1. SnPb4S5 (I4/mmm): HSE calculated minimum direct energy gap 0.373 eV
2. Ga2Al3P2As3 (Imm2): HSE calculated minimum direct energy gap 2.129 eV
3. WIn6O12 (R-3), (0001) in-plane biaxial strain of +1.5%: DFT-LDA calculated minimum direct energy gap 2.102 eV
4. FeSb2S4 (Pnma): r²SCAN (remark: doubtful) calculated minimum direct energy gap 0.998 eV
5. Al4PAs2Sb (R3m), +0.5% uniaxial strain along [0001]: B3LYP calculated minimum direct energy gap 1.962 eV
6. SrTiO3 (R3m): DFT-LDA calculated minimum direct energy gap 2.250 eV [observed: SrTiO3 (cubic perovskite, Pm-3m): smallest direct gap = 3.75 eV]
7. Ti2Si3C5 (P3m1), external pressure of 4 GPa: GLLB-SC calculated minimum direct energy gap 2.298 eV
8. cubic SrF2 (Fm-3m): HSE calculated minimum direct energy gap 8.895 eV
9. Cd2SnPb2Te5 (R3m): B3LYP calculated minimum direct energy gap 1.376 eV
10. ZnTe (F-43m), +3.6% biaxial strain in the (001) plane, other dimensions held: HSE calculated minimum direct energy gap 1.293 eV [observed: unstrained ZnTe (F-43m): band gap = 2.39 eV (2 K)]
11. ZnCd2S3 (Imm2): HSE06@PBE calculated minimum direct energy gap 2.321 eV
12. InAl3N4 (P-43m): r2SCAN+D3(BJ) calculated minimum direct energy gap 3.134 eV